Computed values

[rMGGAC] orthorhombic Na2AgCl3 in Immm, No. 71: mean electron mass = 0.43 m_e
[r2SCAN+SOC] matlockite (PbFCl): theoretical smallest direct gap = 3.567 eV; vs measured: band gap = 5.2 eV (single crystal, reflection spectroscopy)